SevenNet-l3i5 (machine-learned potential) gives Fe7NiB4 (Amm2, orthorhombic) a shear modulus (Hill average) of 106.5 GPa, a Young's modulus (Hill average) of 275.4 GPa, a highest zone-centre vibration of the computed cell of 516.6 cm⁻¹ and an energy of mixing from Ni2B and Fe2B in the I4/mcm structure of 30.5 meV/atom.
MACE-MPA-0 (machine-learned potential) predicts that In5GaSb2As4 (Pm, monoclinic) has a shear modulus (Hill average) of 19.56 GPa, a Young's modulus (Hill average) of 51.50 GPa, a highest zone-centre vibration of the computed cell of 221.9 cm⁻¹, a Poisson's ratio (Hill average) of 0.317, a Vickers hardness (empirical estimate) of 2.953 GPa and a longitudinal speed of sound in a polycrystal of 3.694 km/s.
MEAM (force field) predicts that MnFeNi (Pmmm, orthorhombic) has a shear modulus (Hill average) of 62.10 GPa, a Young's modulus (Hill average) of 165.6 GPa, a Poisson's ratio (Hill average) of 0.333, a longitudinal speed of sound in a polycrystal of 5.586 km/s, a transverse speed of sound in a polycrystal of 2.793 km/s and an elastic Debye temperature of 409.9 K. In the lab, MnFeNi (alloy, Fm-3m) shows a shear modulus of 76.1 GPa (293 K).
PET-OMat-S (machine-learned potential) gives SiGe7 (P-43m, cubic) a shear modulus (Hill average) of 44.89 GPa, a Young's modulus (Hill average) of 107.1 GPa, an energy of mixing from Si and Ge in the Fd-3m structure of 9.828 meV/atom, a Poisson's ratio (Hill average) of 0.193, a Vickers hardness (empirical estimate) of 6.778 GPa and a longitudinal speed of sound in a polycrystal of 4.982 km/s.